With B3LYP, we obtain for B2 HfRh a magnetization M of 0.18 μ_B/atom.

With HSE, we obtain for tetragonal Mn2B (I4/mcm) a magnetization M of 2.30 μ_B/atom.

Calculations on layered perovskite Sr2RuO4 (#139) with vdW-DF3-opt2 yield a volume of 13.6 Å^3/atom. Experiment gives it a volume of 13.56 Å³/atom (diffraction).

Calculations on α-Sn (Fd-3m) with PET-OMAD, harmonic, on a structure that the potential relaxed and DFT didn't yield a TO phonon frequency at Γ of 183 cm-1 and a long-wavelength LO phonon frequency ω_LO of 183 cm-1. In the lab, it shows a zone-centre TO phonon of 6 THz (α (diamond type)) and a zone-centre LO phonon of 200 cm⁻¹ (298 K, semiconducting form).

Calculations on Sr2Bi2O5 (#62) with AM05 yield an a-axis length of 14.448 Å, a unit-cell parameter b of 6.168 Å and a c lattice constant of 7.668 Å. In the lab, Sr2Bi2O5 (Pnma) shows a = 14.307 Å (powder XRD, on the paper's own axes).

With r2SCAN+D4, we obtain for Th3P4-type La3Se4 a volume of 26.7 Å^3/atom. Measurements on La3Se4 (I-43d) find a volume of 26.56 Å³/atom (diffraction).

With r2SCAN+rVV10, we obtain for CsMnBr3 (#194) a cohesion energy of 3.36 eV/atom.

With r2SCAN0, we obtain for BiCuOSe (#129) a θ_Debye of 269 K. Experimentally, it has a Debye temperature of 243 K (polycrystal, from elastic constants, from ultrasonic speeds of sound).